Crystal & Space group & expt. & Functional & Average volume per atom [A^3/atom] \\
\hline
diamond-cubic germanium & #227 & volume 22.64 Å³/atom (298 K, diffraction) & PBEsol & 23 \\
SnPbCs2I6 & #123 & - & PET-OMat-S (machine-learned potential) & 51 \\